When Ga<sub>6</sub>InSb<sub>5</sub>As<sub>2</sub> in R3m, rhombohedral is calculated with DFT (PBEsol), the volume is 27.7 Å3/atom.

We ran vdW-DF-cx on C<sub>6</sub>H<sub>12</sub>O<sub>6</sub>Re<sub>2</sub>S<sub>2</sub> in P-1, triclinic (at 8 GPa) (remark: doubtful: the cell isn't fully relaxed) and found that its volume is 8.3 Å3/atom. When C6H12O6Re2S2 (P-1) at ambient pressure is measured, the volume is 11.32 Å³/atom (173 K, diffraction).

We ran r²SCAN+D3(BJ) on C<sub>2</sub>H<sub>6</sub>O<sub>6</sub> in P2<sub>1</sub>/c, monoclinic (at 6 GPa) and found that its calculated minimum direct energy gap is 4.246 eV.

When In<sub>2</sub>Ge in Fm-3m, cubic is calculated with DFT (r2SCAN) (remark: without LO-TO splitting), the highest optical phonon frequency at Γ is 117 cm^-1.

We ran PBEsol+DMFT on Pd<sub>3</sub>Co<sub>5</sub> in R3m, rhombohedral (at 5 GPa) and found that its largest local d moment surviving at long times in the paramagnet is 1.769 Bohr magnetons and its largest equal-time local magnetic moment of any d shell is 1.950 Bohr magnetons.

When V3W5 in Im-3m (+2.4% uniaxial strain along [111], other dimensions held) is calculated with MS-B86bl, the density of states N(E) averaged over approximately E<sub>F</sub> ± 0.2 eV is 0.573 states/eV per atom.

When Ga<sub>3</sub>In<sub>2</sub>P<sub>5</sub> in Imm2, orthorhombic is calculated with DFT (PBEsol), the hole effective mass (harmonic mean over directions) is 0.199 m0, the Voigt–Reuss–Hill shear modulus is 42.84 GPa, the modulus of elasticity (Hill average) is 108.2 GPa, the ν (Hill average) is 0.263 and the empirically predicted hardness H<sub>V</sub> is 6.469 GPa.

When VSn3S3Se5 in Pm is calculated with r²SCAN+rVV10, the net magnetic moment μ is 0.08 μ_B/atom.